- clinopyroxene-type LiO3V: HSE06 hybrid DFT calculated direct band gap 4.78 eV, calculated E_gap with SO coupling 4.65 eV; vs observed: band gap = 3.1 eV (powder, 295 K, diffuse reflectance)
- Br8CsGa2K (R-3, No. 148): r²SCAN+rVV10 calculated direct band gap 4.19 eV
- Br5GaNa4 (C2/m, No. 12): r²SCAN+rVV10 calculated direct band gap 3.97 eV
- C8H8Ag2N4O5S (P-1): HSE06 hybrid DFT calculated direct band gap 2.48 eV, calculated E_gap with SO coupling 2.47 eV
- Cl5FeMn (C2/c, No. 15): HSE06 hybrid DFT calculated direct band gap 1.91 eV
- C16H14Cl2N4OZn (P-1, No. 2): HSE06 hybrid DFT calculated direct band gap 4.47 eV, calculated E_gap with SO coupling 4.47 eV
- C7H12NO5P (P-1, No. 2): HSE06 hybrid DFT calculated direct band gap 5.00 eV, calculated E_gap with SO coupling 4.95 eV
- Ba2F6Zn (Cmce, No. 64): r2SCAN meta-GGA calculated direct band gap 5.77 eV
- K3LaY2Se6 (C2/m): r²SCAN+rVV10 calculated direct band gap 2.76 eV
- Na3Ba2SrAs2P (Amm2): HSE06 hybrid DFT calculated direct band gap 1.62 eV, calculated E_gap with SO coupling 1.60 eV
- CsO4Pb2 (R3m, No. 160): HSE06 hybrid DFT calculated direct band gap 2.79 eV, calculated E_gap with SO coupling 2.77 eV, calculated minimum direct band gap with spin-orbit coupling 2.80 eV
- Cr2O8Zr (Pmn21, No. 31): HSE06 hybrid DFT calculated direct band gap 3.70 eV, calculated E_gap with SO coupling 3.59 eV